| crystal | symmetry | system | functional | remark | result | experiment |
|---|---|---|---|---|---|---|
| In (indium metal) | No. 139 | -1.5% biaxial strain in the (100) plane | rev-vdW-DF2 | - | density of electronic states g(E) within roughly 0.2 eV on either side of the Fermi level 0.425 states/eV per atom; avg. Fermi velocity v$_{F}$ 15.30 10⁵ m/s; intraband plasma frequency ω$_{p}$ (isotropic average) 10.15 eV; product of resistivity and electron mean free path, averaged over directions 7.602 10⁻¹⁶ Ω m²; mean in-plane stress (negative in compression) -0.940 GPa | unstrained In (I4/mmm): plasma energy 10.9 eV (unrestricted Drude plus two-Lorentz fit) |
| AgCuGa$_{2}$O$_{4}$ | No. 187 | - | PBEsol | without LO-TO splitting | highest Γ-point phonon frequency 724 cm^-1 | - |
| HfTa5C6 | P-3m1 | - | HSE06 | - | density of electronic states g(E) within roughly 0.4 eV on either side of the Fermi level 0.241 states/eV per atom | - |
| HfZrNiS4 | Cm | - | MACE-MPA-0+D3(BJ) (machine-learned potential) | - | volume 18.5 Å³/atom | - |
| WRuNi$_{2}$ | No. 119 | - | MS-B86bl | - | volume 12.5 Å³/atom | - |
| Ag$_{2}$MgGeTe$_{4}$ | No. 82 | - | AM05 | doubtful: the gap is so narrow that the bands may be inverted | direction-averaged hole mass m$_{h}$ (harmonic mean) 0.098 m_0 | - |
| CaCd$_{5}$P$_{4}$ | No. 164 | - | PET-OMat-S (machine-learned potential) | - | ΔE$_{f}$ -0.27 eV per atom | - |
| 2H-carborundum | - | +1.6% uniaxial strain along [1-100], other dimensions held | r²SCAN | - | energy difference ΔE with respect to the unstrained lattice 4.261 meV per atom; longitudinal stress in uniaxial tension (+) or compression (−) 8.285 GPa | - |
| Cs$_{2}$SN$_{2}$ | No. 166 | - | DD-RSH-CAM | - | calculated energy gap 2.81 eV | - |
| C$_{5}$N$_{4}$ | No. 161 | at 0.5 GPa | r2SCAN+D3(BJ) | without LO-TO splitting | highest Γ-point phonon frequency 2367 cm^-1 | - |
| Pd3InC | Pm-3m | - | PBEsol | - | volume 14.2 Å³/atom | - |
| Pd3In | Pm-3m | - | PET-OMAD-S (machine-learned potential) | - | Voigt–Reuss–Hill shear modulus 42.73 GPa; Young's modulus (Voigt–Reuss–Hill average) 117.5 GPa; stiffness matrix element C11 183.4 GPa; stiffness matrix element C12 143.3 GPa; stiffness matrix element C44 70.48 GPa; ν$_{VRH}$ 0.375 | - |
| Sc6Co3InGa2 | Cmmm | - | r²SCAN | doubtful | ΔE$_{f}$ -0.52 eV per atom | - |
| Cu$_{2}$ZnSiS$_{2}$Se$_{2}$ | No. 42 | -1% biaxial strain in the (001) plane | DD-r2SCANH | - | calculated E$_{g}$ (direct) 2.195 eV | - |
| CuInSn$_{2}$O$_{6}$ | No. 146 | - | MACE-MPA-0 (machine-learned potential) | - | bulk elastic modulus 112 GPa | - |
| Mg$_{2}$CdHgTe$_{4}$ | No. 156 | +2% biaxial strain in the (0001) plane, other dimensions held | PBEsol | doubtful: two programs disagree under PBEsol | calculated energy gap 0.47 eV | - |